At the MEAM (force field) level, trigonal Fe₂Co (space group P3̄m1) (+2.4% biaxial strain in (0001), no Poisson relaxation) shows an E_strained − E_unstrained of 18.89 meV per atom and an average in-plane stress (σxx + σyy)/2 (tensile > 0) of 10.21 GPa.
According to PBEsol, orthorhombic Zn₂Ge₂PAs₃ (space group Fmm2) has a volume per atom of 21.7 Å^3/atom.
According to AM05, cubic GeHfO₃ (space group Pm3̄m) has a threshold energy for strong absorption (10 per micrometer) of 2.554 eV, an optical reflectivity at a wavelength of 589 nm of 29.88 %, a real refractive index (589 nm) of 3.386, a k at 589 nm of 0.279, a real refractive index (193 nm) of 1.395 and a k at 193 nm of 1.546.
According to HSE06, monoclinic PdSnTeSe₃ (space group P2₁) (uniaxially strained by +2% along [010], zero transverse strain) has a theoretical band gap Eg of 0.49 eV.
At the r²SCAN level, cubic ZrPdAuIn (space group F4̄3m) (+2% biaxial strain in (111), no Poisson relaxation) shows a theoretical band gap Eg of 0.00 eV.
At the MACE-MPA-0 (machine-learned potential) level, trigonal TiAuB (space group P3̄m1) shows a formation energy from the elements of -0.65 eV/atom.
According to r²SCAN, monoclinic InCr₅S₈ (space group C2/m) has a largest single-site spin moment (m_max) of 3.026 μ_B.
At the r²SCAN level, monoclinic MgZnSn₂P₄O₁₆ (space group C2/m) (+3% biaxial strain in (001), no Poisson relaxation) shows a mean NN distance of 1.610 Å, a minimum first-shell distance around O of 1.490 Å and a longest O bond length in the first coordination shell of 1.577 Å.
At the PET-MAD-S 1.6 (machine-learned potential) level, tetragonal tin(II) bromide (space group P4₂/mnm) (remark: doubtful: it includes the strain energy of another functional's geometry) shows a formation energy from the elements of -0.91 eV/atom. Measurements on SnBr2 (Pnma) find a formation enthalpy of -259 kJ/mol.
According to optB88-vdW, Hf4AlC2Se (space group P-6m2) (+0.75% biaxial strain in the (0001) plane) has a DOS within ~0.2 eV of EF of 0.200 states/eV per atom.
According to PBEsol, hexagonal LaCo (space group P6₃/mmc) (ε_biax = -1% in the (0001) plane) has a unit-cell parameter a of 4.616 Å, a unit-cell parameter c of 4.600 Å, a density ρ of 7.740 g/cm^3, a mean NN distance of 2.601 Å, a minimum first-shell distance around Co of 2.300 Å and a longest Co bond length in the first coordination shell of 2.300 Å.
According to HSE06, tetragonal In₄GeSb₂Se (space group I4̄2m) has a theoretical direct gap Eg,dir of 0.225 eV.
According to HSE06+D3, hexagonal neon (space group P6₃/mmc) (remark: doubtful: two programs disagree under rVV10) has a volume per atom of 17.8 Å^3/atom.
At the r²SCAN level, cubic calcium fluoride (space group Fm3̄m) (ε_biax = +1.5% in the (110) plane) shows a volume per atom of 13.6 Å^3/atom. Experiment gives unstrained CaF2 (Fm-3m) a volume of 13.50 Å³/atom (100 K, diffraction).
At the SOGGA level, orthorhombic La₄GePTe₂ (space group Imma) (Imma ordering, 46% unlike pairs) shows a DOS within ~0.4 eV of EF of 0.354 states/eV per atom.
At the r²SCAN level, L1₂-ordered Pt₃Ag (+1% axial strain in the [110] direction) (remark: doubtful) shows a DOS within ~0.2 eV of EF of 0.891 states/eV per atom.
At the EAM (force field) level, tetragonal Ta₅Mo₃ (space group P4/mmm) shows an elastic stiffness constant C44 of 94.25 GPa, a highest Gamma-point phonon wavenumber of the calculated cell of 227.0 cm-1, an isotropic Poisson ratio (VRH) of 0.329, a polycrystalline longitudinal sound velocity of 4.675 km/s, a speed of sound (shear waves, polycrystal) of 2.361 km/s and a Debye characteristic temperature from elastic data of 306.3 K.
According to N12, monoclinic C₁₆H₂₄Br₄CuN₂ (space group C2) (remark: doubtful: it includes the strain energy of another functional's geometry) has a formation energy from the elements of -0.21 eV/atom.
According to LDA, monoclinic HfVSe₃Te (space group Pm) ((001)-layered antiferromagnetic order) has a net spin moment of 0.06 μB per atom.
At the Stillinger-Weber (force field) level, tetragonal Hg₄S₃Se (space group P4̄m2) shows a lowest Γ-point phonon frequency excluding acoustic modes (imaginary reported as negative) of 47.96 cm-1.
According to r2SCAN+rVV10, rhombohedral Y₄Au₂ZnGa (space group R3̄m) has a formation energy from the elements of -0.72 eV/atom.
According to r²SCAN, MgAl2O4 (space group Cmcm) (+2.4% biaxial strain in the (001) plane) has a longest Al bond length in the first coordination shell of 2.020 Å and an out-of-plane strain normal to (001) of -1.174 %.
At the HSE06 level, rhombohedral Ca₃Ni₇SiGe (space group R3̄m) (R3̄m ordering, 100% unlike pairs) (remark: doubtful: it includes the strain energy of another functional's geometry) shows a formation energy from the elements of -0.31 eV/atom.
At the PBEsol level, tetragonal Fe₃Pt₁₂Cu (space group P4/mmm) (remark: not the ground state; without LO-TO splitting) shows a highest Γ-point phonon frequency of 214 cm-1.